First-principles data

| formula | space group | case | lab value | functional | remark | result |
|---|---|---|---|---|---|---|
| CoAu2CuSn4 | P2/m | +1.5% uniaxial strain along [001], other dimensions held | - | r²SCAN | - | density of states within about 0.2 eV of the Fermi energy 0.494 states/eV per atom; strain energy 1.875 meV/atom; uniaxial tensile stress (negative in compression) 2.077 GPa |
| monoclinic Mn₅S₈ | C2/m, no. 12 | - | - | TPSS | - | magnetic moment per atom 0.2 Bohr magnetons per atom |
| GeSe | - | sheet, -1.5% biaxial strain in its plane | - | AM05 | - | theoretical electronic band gap 0.9 eV |
| Lu | P63/mmc | +2% biaxial strain in the (0001) plane | unstrained Lu (P63/mmc): volume = 29.50 Å³/atom (diffraction) | optB88-vdW | - | mean atomic volume 29 A^3/atom |
| ordered In₀.₅Ga₀.₅Se | - | two-dimensional crystal | - | GGA-PBE | doubtful | conduction band minimum below the vacuum level 4.4 eV |
| monoclinic Cu₃In₂YO₆ | C2/m, no. 12 | uniaxial strain ∥ [001]: +1.2% | - | PET-OMAD-S (machine-learned potential) | - | mean atomic volume 14 A^3/atom |
| trigonal Cu₅Ag₂Co | P3m1, no. 156 | uniaxial strain ∥ [11̄00]: -0.75% | - | EAM (force field) | - | mean atomic volume 13 A^3/atom |
| orthorhombic ordered PbS₀.₅Te₀.₅ | Pmm2, no. 25 | (100) in-plane biaxial strain of +3% | - | MACE-MPA-0 (machine-learned potential) | - | strain energy 9.145 meV/atom; mean in-plane stress (negative in compression) 1.422 GPa |
| monoclinic Zr₃GeO₈ | P2/m, no. 10 | fixed Sn₃GeO₈ cell | - | HSE | - | theoretical electronic band gap 4.0 eV |
| orthorhombic Al₂GaP₃ | C222₁, no. 20 | - | - | GGA-PBE | doubtful: it includes the strain energy of another functional's geometry | relative energy vs. C222 ordering 0.164 meV/atom |
| FeCoPdCu | Pmmm | +3% biaxial strain in the (001) plane | - | GGA-PBEsol | - | longest Pd bond length in the first coordination shell 2.629 Å; relative change in the (001) interplanar spacing -3.254 % |
| orthorhombic PbTlI₂Br | Pmmm, no. 47 | - | - | AM05 | doubtful: it includes the strain energy of another functional's geometry | ΔHf -0.7 eV atom⁻¹ |
| monoclinic Ti₂ZrHf₂N₅ | Cm, no. 8 | (010) in-plane biaxial strain of -2.4% | - | GGA-PBE | - | mean atomic volume 11 A^3/atom |
| HfSn2S5Se | - | sheet, -2.4% biaxial strain in its plane | - | WC | doubtful | ionization energy 5.9 eV |
| tetragonal NbHfSr₂O₆ | P4/mmm, no. 123 | - | - | GGA-PBE | doubtful: it includes the strain energy of another functional's geometry | ΔHf -3.1 eV atom⁻¹ |
| trigonal NiPt₄Si₅ | P3m1, no. 156 | - | - | revTPSS | doubtful: it includes the strain energy of another functional's geometry | ΔHf -0.4 eV atom⁻¹ |
| orthorhombic ordered Ge₀.₂₅Si₀.₇₅O₂ | Cmmm, no. 65 | (001) in-plane biaxial strain of +0.8% | - | SevenNet-0 (machine-learned potential) | - | mean atomic volume 9 A^3/atom |
| tetragonal Al₈CoLu₂ | P4/mmm, no. 123 | P = 12 GPa | - | LDA | - | density of states within about 0.4 eV of the Fermi energy 0.288 states/eV per atom |
| orthorhombic ordered Mg₀.₅Zn₀.₅Br₂ | Cmmm, no. 65 | - | - | GGA-PBE | - | ΔHf -1.2 eV atom⁻¹ |
| cubic AlCuAgNi | F4̄3m, no. 216 | - | - | PET-OMat-S (machine-learned potential) | - | ΔHf -0.1 eV atom⁻¹ |
| InPd6Au | P4/mmm | - | - | SevenNet-0 (machine-learned potential) | without LO-TO splitting | ω_max(Γ) 160 cm-1 |
| cubic strontium hafnate | Pm3̄m, no. 221 | P = 4 GPa | - | GGA-PBE | without LO-TO splitting | ω_max(Γ) 599 cm-1 |
| HgBr | I4/mmm | - | volume = 30.00 Å³/atom (diffraction) | rev-vdW-DF2 | - | mean atomic volume 31 A^3/atom |
| trigonal Al₃B₃N₅As | P3m1, no. 156 | - | - | rev-vdW-DF2 | doubtful: the cells may differ in a second way, such as a distortion that only some of them made, so their differences needn't come from the stated change | ΔHf -0.6 eV atom⁻¹ |
| orthorhombic ordered W₀.₂₅Mo₀.₇₅S₂ | Imm2, no. 44 | uniaxial strain ∥ [001]: -2% | - | r2SCAN+D3(BJ) | - | theoretical electronic band gap 1.0 eV |
| tetragonal NbO₂ (niobium dioxide) | I4₁/amd, no. 141 | P = 3 GPa | NbO2 (I41/a) at ambient pressure: volume = 11.69 Å³/atom (diffraction) | PET-OMAD-S (machine-learned potential) | - | mean atomic volume 12 A^3/atom |
| Zr2GeSiO8 | I-4 | -1.5% biaxial strain in the (110) plane | - | GGA-PBE | - | strain energy 5.448 meV/atom; mean in-plane stress (negative in compression) -5.287 GPa |
| WCoCu | P3112 | - | - | EAM (force field) | - | elastic constant C44 47.98 GPa; νH 0.358; polycrystalline longitudinal sound velocity 5.024 km s⁻¹; shear sound speed (polycrystalline) 2.363 km s⁻¹; θD^el 335.9 K |
| rhombohedral HfAl₂BaO₆ | R32, no. 155 | fixed BaAl₂TiO₆ cell | - | GGA-PBEsol | without LO-TO splitting | ω_max(Γ) 768 cm-1 |
| monoclinic AlGaO₃ | Cm, no. 8 | (001) in-plane biaxial strain of +1% | - | GGA-PBEsol | - | electron effective mass 0.31 m_e |
| CuAlTi2O6 | R3 | -2.25% biaxial strain in the (0001) plane | - | rigid-ion Morse (force field) | - | strain energy 14.41 meV/atom; mean in-plane stress (negative in compression) -11.20 GPa |
| trigonal Zn₃SnO₄ | P3m1, no. 156 | - | - | MACE-MPA-0 (machine-learned potential) | - | lowest optical phonon frequency at Γ (imaginary shown as negative) 33.11 cm-1 |